Computed values

Compound  Symmetry  Case  lab value  Theory  Remark  Result
Sc3Ga2Al6Ge  C2/m  (22-1) surface  -  r2SCAN  -  surface energy 1.0 J/m²
MgTeO4  Cmmm  temperature: 300, grain: 20  -  Boltzmann equation in r2SCAN  -  mean lattice thermal conductivity at 300 K by the Boltzmann equation in r2SCAN 30.29 W/(m K); lattice thermal conductivity in its worst direction at 300 K by the Boltzmann equation in r2SCAN 11.01 W/(m K); ratio of the best direction's lattice thermal conductivity to the worst's at 300 K by the Boltzmann equation in r2SCAN 4.54; mean width of the phonons, as a share of their frequency, at 300 K by the Boltzmann equation in r2SCAN 1.00 %; share of the lattice thermal conductivity that is tunnelling between modes at 300 K by the Boltzmann equation in r2SCAN 1.00 %; mean lattice thermal conductivity in r2SCAN at 300 K in grains of 20 nm 9.2 W/(m K)
CoAsTe  Pbca, No. 61  -  -  HSE06  -  calculated band gap 0.6 eV
Li2MgGa  F-43m  -  -  r2SCAN  -  phonon-limited resistivity at 300 K along the best direction in r2SCAN 8.99 μΩ cm; ratio of the highest to the lowest resistivity by direction in r2SCAN 1.00; phonon-limited resistivity at 77 K by Ziman's formula in r2SCAN 1.27 μΩ cm; rise of the phonon-limited resistivity with temperature at 300 K in r2SCAN 0.381 % per K; Drude lifetime of the electrons at 300 K in r2SCAN 13.2 fs; plasma energy in r2SCAN 6.43 eV
NiB4O7  F-43m, No. 216  (100) facet  -  r2SCAN+U  -  surface energy 0.9 J/m²
KCdP3 (potassium cadmium phosphide)  P212121, No. 19  -  -  r2SCAN  -  net magnetic moment 0.0 μB per atom
TaSc2As2N  P63/mmc, No. 194  -  -  r2SCAN+rVV10  -  density 7.50 g/cm³; cohesive energy 5.89 eV/atom; states at Fermi level 0.32 per eV per atom
SrWSiN4  P63  temperature: 300  -  r2SCAN  -  lattice thermal conductivity in r2SCAN at 300 K in the best direction 1.97 W/(m K); mean lattice thermal conductivity with one isotope of each element at 300 K by the Boltzmann equation in r2SCAN 1.59 W/(m K); share of the heat-carrying phonons' scattering that is by four-phonon collisions at 300 K by the Boltzmann equation in r2SCAN 12.8 %; free path beyond which half of the heat is carried at 300 K by the Boltzmann equation in r2SCAN 12.9 nm; lattice thermal conductivity along a at 300 K by the Boltzmann equation in r2SCAN 1.38 W/(m K); lattice thermal conductivity along b at 300 K by the Boltzmann equation in r2SCAN 1.38 W/(m K)
Zr3B3N  P-3m1, No. 164  -  -  r2SCAN  -  volume 12 Å³ per atom
In5Se2S4  C2/m, No. 12  -  -  PBEsol  -  bulk modulus 50 GPa
Ta2WSi6 (tantalum tungsten silicide)  C222, No. 21  -  -  r2SCAN  -  formation energy -0.4 eV per atom
omeiite (OsAs2)  Pnnm  -  -  r2SCAN  -  net magnetic moment 0.0 μB per atom
Ca3In4O8 (calcium indium oxide)  I4/mmm, No. 139  -  -  r2SCAN  -  density 5.60 g/cm³; energy above competing phases 300 meV/atom; cohesive energy 4.61 eV/atom; states at Fermi level 0.13 per eV per atom
KNbN2 (potassium niobium nitride)  I-42d, No. 122  (100) facet  -  r2SCAN  -  surface energy 1.5 J/m²
Cs2Zn3Te4 (cesium zinc telluride)  Ibam, No. 72  (001) facet  -  r2SCAN  may be polar  surface energy 0.7 J/m²
Li3AgPb2Te4 (lithium silver lead telluride)  P-3m1, No. 164  -  -  HSE06  -  calculated least direct gap 1.73 eV
LaGdCuTiO6  P-1  -  -  r2SCAN+U  without LO-TO splitting  highest zone-center phonon frequency 694 cm⁻¹
ScSbTe2I2  C2/m, No. 12  -  -  r2SCAN+D4  -  volume 37 Å³ per atom
AlNaC2N4  Pbcn, No. 60  temperature: 300  -  Boltzmann equation in PET-MAD, on a structure that the potential relaxed and DFT didn't  -  share of the lattice thermal conductivity that is tunnelling between modes at 300 K by the Boltzmann equation in a learned potential 11.97 %; share of the heat-carrying phonons' scattering that is by four-phonon collisions at 300 K by the Boltzmann equation in a learned potential 16.2 %; free path beyond which half of the heat is carried at 300 K by the Boltzmann equation in a learned potential 17.2 nm; lattice thermal conductivity along a at 300 K by the Boltzmann equation in a learned potential 5.18 W/(m K); lattice thermal conductivity along b at 300 K by the Boltzmann equation in a learned potential 5.58 W/(m K); lattice thermal conductivity along c at 300 K by the Boltzmann equation in a learned potential 6.58 W/(m K)
LiMgGa2  P42/mnm  -  -  r2SCAN, from the optical spectrum  -  plasma energy of the free electrons 5.75 eV
La3GaO6  Cmc21  temperature: 300  -  r2SCAN  -  lattice thermal conductivity in its best direction at 300 K by the Boltzmann equation in r2SCAN 3.99 W/(m K); mean lattice thermal conductivity with one isotope of each element at 300 K by the Boltzmann equation in r2SCAN 3.19 W/(m K); share of the heat-carrying phonons' scattering that is by four-phonon collisions at 300 K by the Boltzmann equation in r2SCAN 6.9 %; free path beyond which half of the heat is carried at 300 K by the Boltzmann equation in r2SCAN 51.8 nm; lattice thermal conductivity along a at 300 K by the Boltzmann equation in r2SCAN 3.01 W/(m K); lattice thermal conductivity along b at 300 K by the Boltzmann equation in r2SCAN 2.57 W/(m K)
HgS (mercury(II) sulfide)  Pnma, No. 62  (410) facet  -  r2SCAN+D4  -  surface energy 0.3 J/m²
HgTe3  C2  -  -  r2SCAN+rVV10  -  formation energy -0.1 eV per atom
WRb2OF6  Cm, No. 8  -  -  r2SCAN+U+rVV10  -  calculated least direct gap 5.40 eV
ScZr5CuTe2  Amm2  -  -  r2SCAN+rVV10  -  volume 21 Å³ per atom
Pb5Cu2Se6 (lead copper selenide)  Cm, No. 8  -  -  HSE06  -  birefringence at 248 nm on HSE06's bands 0.421; refractive index at 248 nm on HSE06's bands 1.66
As2Se3  C2/m  -  As2Se3 (P21/c): band gap 1.99 eV (an indirect gap, at 10 K, by electroabsorption, on a single crystal)  DD-r2SCANH with spin-orbit coupling  -  calculated band gap 0.9 eV
NaLiPbSnBi6  P3m1  -  -  r2SCAN+rVV10  -  bulk modulus 29 GPa
Ti4V3Co intermetallic  Im-3m, No. 229  -  -  r2SCAN  -  formation energy -0.1 eV per atom
ZnMgGe2As4  C2, No. 5  -  -  r2SCAN+rVV10  -  density 4.76 g/cm³; energy above competing phases 12 meV/atom; cohesive energy 3.26 eV/atom
TlRbCsAsTe3  P213, No. 198  temperature: 300  -  r2SCAN+rVV10  -  lattice thermal conductivity in its best direction at 300 K by the Boltzmann equation in r2SCAN 0.26 W/(m K); mean lattice thermal conductivity with one isotope of each element at 300 K by the Boltzmann equation in r2SCAN 0.26 W/(m K); share of the heat-carrying phonons' scattering that is by four-phonon collisions at 300 K by the Boltzmann equation in r2SCAN 11.7 %; free path beyond which half of the heat is carried at 300 K by the Boltzmann equation in r2SCAN 9.7 nm; lattice thermal conductivity along a at 300 K by the Boltzmann equation in r2SCAN 0.26 W/(m K); lattice thermal conductivity along b at 300 K by the Boltzmann equation in r2SCAN 0.26 W/(m K)
BaScSb2  P21/c  -  -  optB86b-vdW  -  net magnetic moment 0.0 μB per atom